Computed values

## rutile ZnF2 [P42/mnm], +0.8% biaxial strain in the (001) plane
DFT-PBE results
average electron effective mass: 0.43 mₑ

## TiCu2MgTe4 [I-4]
DFT-PBEsol results
remark: doubtful
average electron effective mass: 0.71 mₑ

## InSc6YN8 [C2/m]
DFT-PBE results
average electron effective mass: 0.28 mₑ

## TiY2SiO7 [Cm]
DFT-PBE results
average electron effective mass: 2.81 mₑ

## CaZrO2F2 [R3m]
DFT-PBEsol results
average electron effective mass: 1.65 mₑ

## bismuth oxyselenide [R-3m]
PBE+D3(BJ) results
remark: doubtful
average electron effective mass: 0.38 mₑ
measured: Bi2O2Se (I4/mmm): electron mass = 0.37 m_e (along c)

## NaSbTe2 [R-3m], ε_[0001] = +2.4%, uniaxial
DFT-PBEsol results
average electron effective mass: 0.13 mₑ

## rock-salt calcium selenide, ε_[110] = -0.75%, uniaxial
SCAN results
remark: doubtful
average electron effective mass: 0.39 mₑ

## NaK5S3 [P-62m]
PBE+SOC results
average electron effective mass: 0.32 mₑ

## ordered AgMg0.5Hg0.5AsS3 [P1], ε_[100] = -0.75%, uniaxial
DFT-PBEsol results
average electron effective mass: 0.44 mₑ

## GeSi5N8 [Pm]
RPBE results
average electron effective mass: 0.48 mₑ

## Mg2Sr2Li2O5 [P-3m1]
DFT-PBE results
average electron effective mass: 0.81 mₑ

## BiLi5O [F-43m], pressure: 4 GPa
DFT-PBEsol results
average electron effective mass: 0.08 mₑ

## PbSi2N4 [Imma]
GFN1-xTB (tight binding) results
average electron effective mass: 0.27 mₑ

## ordered Sn0.5Si0.5O2 [I41md], ε_biax = +2.4% in the (001) plane
r²SCAN+rVV10 results
average electron effective mass: 0.29 mₑ

## ordered MgS0.8Se0.2 [Imm2]
DFT-PBEsol results
average electron effective mass: 0.24 mₑ

## Pb2HfSnO6 [Fm-3m], at 4.5 GPa
GLLB-SC results
average electron effective mass: 0.34 mₑ

## Zr2Si2SO7 [Cm]
SCAN results
average electron effective mass: 1.76 mₑ

## GaLaBaO4 [I4mm]
DFT-PBEsol results
average electron effective mass: 0.62 mₑ

## beta-silicon tetrabromide
DFT (LDA) results
average electron effective mass: 0.77 mₑ

## gallium(III) sulfide [R-3c]
DFT-PBEsol results
average electron effective mass: 0.07 mₑ

## rhombohedral molybdenum disulfide, ε_[11-20] = +2.4%, uniaxial
r²SCAN+rVV10 results
remark: doubtful
average electron effective mass: 0.63 mₑ
measured: MoS2 (P63/mmc): electron mass = 0.85 m_e (approximate, electron-doped surface layer, density of order 1e13 cm-2, ARPES)

## GaScMgO4 [R3m], uniaxial strain ∥ [0001]: +4.5%, transverse dimensions constant
DFT-PBE results
average electron effective mass: 0.39 mₑ

## ordered Si0.25Ge0.75O2 [C2], ε_biax = -1.6% in the (010) plane
DFT-PBE results
average electron effective mass: 0.52 mₑ